Computed values

Calculations on Cs2Ge2Se5 [P2_1/c, No. 14] with r2SCAN+rVV10 yield a conduction-band effective mass of 0.49 m₀.

With r2SCAN meta-GGA, we obtain for tetragonal Nb5Ge3 (+0.5% biaxial strain in the (100) plane) a D(E) averaged from about 0.4 eV below to about 0.4 eV above EF of 0.418 states/eV per atom, an E_strain of 1.033 meV atom⁻¹ and an avg. in-plane stress (+ = tension) of 1.942 GPa.

With MACE-MPA-0 (machine-learned potential), we obtain for intermetallic Ca2Ag4Zn3Ga [P-4m2, No. 115] an atomic volume of 21.0 Å^3/atom.

Calculations on RbMnVF6 [P312] (on the lattice of KMnVF6) with EV93 (remark: doubtful: the run may have ended in a false, metastable or unconverged electronic or spin state) yield a computed VBM–CBM gap of 0.00 eV.

Calculations on U2OsC2 [I4/mmm] (+3.6% biaxial strain in the (001) plane) with r2SCAN meta-GGA (remark: doubtful; without LO-TO splitting) yield a highest phonon wavenumber at q = 0 (without LO–TO splitting) of 616 cm⁻¹.

With DFT (PBEsol), we obtain for CeAgAuGa2 [P4/nmm] a computed VBM–CBM gap of 0.00 eV.

With SevenNet-l3i5 (machine-learned potential), we obtain for LaBiCu2O4 [P-3m1] an E_form of -1.60 eV per atom.

With r2SCAN+rVV10, we obtain for carbon dioxide [P4_2/mnm, No. 136] (at 6 GPa) an atomic volume of 10.6 Å^3/atom. In experiments on CO2 (Pa-3) at ambient pressure, the volume is 14.82 Å³/atom (150 K, diffraction).

With DFT (PBEsol), we obtain for lead zinc tin sulfide (PbZnSnS3) [P3m1, No. 156] (remark: doubtful: the cell is unstable against strain in DFT) a stiffness matrix element C11 of 10.59 GPa, a stiffness matrix element C12 of 107.2 GPa, a stiffness matrix element C13 of 22.62 GPa, a stiffness matrix element C33 of 30.76 GPa and a stiffness matrix element C44 of -52.51 GPa.

With M06-SX, we obtain for alpha-gallium oxide a computed smallest direct gap of 5.264 eV and a hole eff. mass (directional harmonic avg.) of 1.231 m₀. In the lab, it shows a smallest direct gap of 5.3 eV (α (corundum)).

With PET-OMat-S (machine-learned potential), we obtain for Ti2FeIr2CuGa2 [P-4m2, No. 115] (P-4m2 order with 100% unlike pairs) an atomic volume of 13.9 Å^3/atom.

With DFT (PBEsol), we obtain for zirconium nickel silicide (Zr2Ni12Si7) [P-3, No. 147] (-3.6% biaxial strain in the (11-20) plane) an atomic volume of 11.7 Å^3/atom.

Calculations on francium hafnium chloride (Fr2HfCl6) [P-3m1, No. 164] with PET-MAD-S 1.6 (machine-learned potential) yield an E_form of -2.32 eV per atom.

With vdW-DF-cx, we obtain for ordered Ti2Sn0.5Si0.5C [P-6m2, No. 187] (+1% uniaxial strain along [11-20]) a computed VBM–CBM gap of 0.00 eV.

With r2SCAN meta-GGA, we obtain for C8H4Cr2Se8P2 [Cmce] (remark: doubtful: the result may have an error that comes from the set-up or the analysis) a conduction-band effective mass of 2.27 m₀.

Calculations on indium gallium aluminum antimonide (InGaAlSb3) [P3m1, No. 156] with PET-MAD-S 1.6 (machine-learned potential) yield an atomic volume of 31.1 Å^3/atom.

Calculations on Ti6CO2 [P-31m, No. 162] with HSE06 hybrid DFT yield an E_form of -1.50 eV per atom.

Calculations on Ga4B3As7 [R3m, No. 160] (-2% biaxial strain in the (0001) plane) with HSE06 hybrid DFT yield a computed smallest direct gap of 1.240 eV, an E_strain of 10.10 meV atom⁻¹ and an avg. in-plane stress (+ = tension) of -4.440 GPa.

Calculations on Y3MnAl3SiGe [P-6, No. 174] (spins alternating (10-11) planes) with HISS (remark: doubtful: it includes the strain energy of another functional's geometry) yield a ΔE vs. FM start of -283.2 meV per Mn atom.

With r2SCAN meta-GGA, we obtain for intermetallic RuPtPdCu [F-43m, No. 216] (on the lattice of FePtPdCu) a magnetic moment of 0.71 μB per atom.

With DFT-LDA, we obtain for ordered Mg0.2Zn0.8S0.8Te0.2 [Imm2, No. 44] a conduction-band effective mass of 0.15 m₀.

Calculations on tricobalt nitride [P6_322, No. 182] (-0.8% biaxial strain in the (10-10) plane) with DFT (PBEsol) yield a magnetic moment of 0.61 μB per atom.

Calculations on ordered Hf1.5Ti2.5C2SO [Pm, No. 6] (on the lattice of Hf3Zr5C4S2O2) with DFT (PBEsol) yield an average nearest-neighbour interatomic distance of 2.261 angstrom and an average distance from the Ti site to the atoms in its nearest-neighbour shell of 2.298 angstrom.

With DFT (PBEsol), we obtain for zinc orthotitanate [P4_322, No. 95] (+0.75% biaxial strain in the (001) plane) a conduction-band effective mass of 1.48 m₀.